DFT results

MACE-MPA-0 (machine-learned potential) run on Rh-Al compound RhAl₄ (I4/m) finished: elastic modulus C44 = 24.21 GPa, frequency of the highest optical mode at Γ in the computed cell = 332.5 cm-1, Voigt-Reuss-Hill Poisson ratio ν_VRH = 0.380, polycrystalline P-wave velocity = 6.076 km s⁻¹, transverse sound velocity v_t of the polycrystalline aggregate = 2.678 km s⁻¹, Debye temperature (elastic) = 365.9 K
PET-OMat-S (machine-learned potential) run on lanthanum silver cadmium phosphide LaAgCdP₂ (P3m1) finished: G_H = 34.74 GPa, Hill Young's modulus E_H = 89.65 GPa, elastic modulus C11 = 134.9 GPa, elastic modulus C12 = 42.53 GPa, elastic modulus C13 = 43.31 GPa, elastic modulus C33 = 114.8 GPa
OFR2 run on VMo2 (P-3m1) finished: theoretical energy gap = 0.00 eV
HSE06 run on Ta-Fe-Ru compound Ta₆FeRu (Amm2), 1 + 1 superlattice finished: heat of formation = -0.03 eV per atom
OFR2 run on NaCl-type InAs finished: mean atomic volume = 22.5 Å³ per atom [experiment: InAs (F-43m): volume = 27.79 Å³/atom (diffraction)]
r²SCAN run on L12 MnNi₃ (Pm-3m) finished: net spin moment = 1.39 μB per atom [experiment: saturation moment per atom = 1.015 μB (ordered, annealed 3 weeks at 470 C, extrapolated to infinite field and 0 K, specific magnetization)]
r²SCAN+rVV10 run on Ni-Ga-Sn-Al compound Ni₂GaSnAl (P2/m), 1 + 1 superlattice finished: mean atomic volume = 14.8 Å³ per atom
SevenNet-l3i5 (machine-learned potential) run on Zr-Ta-W-Au compound Zr₄TaWAu₂ (P4/mmm), 1 + 1 superlattice finished: elastic modulus C44 = 43.36 GPa, Voigt-Reuss-Hill Poisson ratio ν_VRH = 0.414, polycrystalline P-wave velocity = 3.830 km s⁻¹, transverse sound velocity v_t of the polycrystalline aggregate = 1.470 km s⁻¹, Debye temperature (elastic) = 181.8 K
MGGAC run on Co-Pt-Ni-Al compound CoPt₂NiAl₄ (Pmmm) finished: net spin moment = 0.18 μB per atom
r²SCAN run on strontium magnesium tin germanide SrMg₂SnGe (I4mm), 3 + 3 superlattice finished: DOS near E_F (about ±0.4 eV) = 0.306 states/eV per atom
PBEsol run on Sc-Ru-Fe-Co compound Sc₆Ru₄FeCo (Pmmm), 1 + 1 superlattice finished: heat of formation = -0.41 eV per atom
PBEsol run on MgTaPt2 (P4/mmm) finished: bulk modulus = 179 GPa
WC run on sodium zinc iron fluoride Na₂ZnFeF₆ (Amm2), 2 + 2 superlattice (remark: doubtful: it includes the strain energy of another functional's geometry) finished: heat of formation = -2.60 eV per atom
PBEsol run on fergusonite YNbO₄ (C2/c) finished: mean atomic volume = 12.1 Å³ per atom [experiment: volume = 12.22 Å³/atom (diffraction)]
PET-OMat-S+D3(BJ) (machine-learned potential) run on zirconium oxide ZrO₂ (P4₂/nmc) finished: mean atomic volume = 11.3 Å³ per atom [experiment: volume = 11.16 Å³/atom (diffraction)]
MACE-MPA-0 (machine-learned potential) run on MgIrRuCoC (Pmm2), 2 + 2 superlattice finished: bulk modulus = 210 GPa
r²SCAN run on Ni-Au compound Ni₂Au (P-3m1) finished: DOS near E_F (about ±0.4 eV) = 0.952 states/eV per atom, DOS spin polarization near E_F = -68.92 %, maximum atom-resolved spin moment = 0.805 μB
HLE17 run on AgAuP₂O₄ (Pm), 1 + 1 superlattice finished: m_e* = 0.86 m_0
SCAN run on ZrNbAl (P4/nmm) finished: mean atomic volume = 19.3 Å³ per atom
N12-SX run on Ta-Ti compound TaTi (Pm-3m), 1 + 1 superlattice finished: DOS near E_F (about ±0.4 eV) = 1.455 states/eV per atom
r²SCAN+D3(BJ) run on barium magnesium antimonide BaMg₂Sb₂ (I4/mmm) finished: mean atomic volume = 30.3 Å³ per atom [experiment: BaMg2Sb2 (P-3m1): volume = 31.92 Å³/atom (diffraction)]
r²SCAN run on YbPdPtPb (P4/mmm), 2 + 2 superlattice finished: unit-cell parameter a = 4.325 Å, average distance d_avg from Pb to the 12 nearest atoms = 3.175 Å
PBEsol run on anti-ThCr2Si2-type Gd₂BiO₂ finished: net spin moment = 2.79 μB per atom
LDA+SOC run on U₂SbAsSe₂ (P2₁/m), 2 + 2 superlattice finished: DOS near E_F (about ±0.4 eV) = 1.840 states/eV per atom, maximum atom-resolved spin moment = 1.510 μB, maximum on-site orbital magnetic moment (absolute value) = 1.892 μB
MACE-MPA-0 (machine-learned potential) run on Ti-Cr-Mo-Co compound Ti₄CrMoCo₂ (P4/mmm), 1 + 1 superlattice finished: mean atomic volume = 14.0 Å³ per atom
r²SCAN-L run on lanthanum yttrium carbide LaYC₄ (P4/mmm), 1 + 1 superlattice finished: DOS near E_F (about ±0.4 eV) = 0.316 states/eV per atom
r²SCAN run on iridium germanide IrGe (Pnma) finished: mean atomic volume = 15.7 Å³ per atom [experiment: volume = 15.37 Å³/atom (diffraction)]
LDA run on MnSnNi6 (P4/mmm), 1 + 1 superlattice finished: mean atomic volume = 11.2 Å³ per atom
PET-OMat-S (machine-learned potential) run on Fe-Re-Au-Ga compound FeReAu₂Ga₄ (P2/m), 2 + 2 superlattice finished: bulk modulus = 125 GPa
r²SCAN run on rocksalt CdTe (remark: doubtful: two programs disagree under PBEsol) finished: absorption index k at 589 nm = 0.761, absorption index k at 193 nm = 1.355
r²SCAN run on Ti-Pt-Pd-Au compound TiPtPdAu (I-4m2) finished: DOS near E_F (about ±0.4 eV) = 0.424 states/eV per atom
PBEsol run on zirconium titanium gallium carbide ZrTiGaC (Pm), 1 + 1 superlattice finished: mean atomic volume = 14.9 Å³ per atom